Computed values

TiZrBa2O6 in P4mm, #99, started as Cm by LDA → calculated smallest direct gap 2.314 eV
cubic TiSrO3 in Pm-3m, #221 by r²SCAN (remark: without LO-TO splitting) → top optical phonon 540 cm⁻¹ [expt.: highest zone-centre phonon = 546 cm⁻¹ (cubic perovskite, earlier experimental reports)]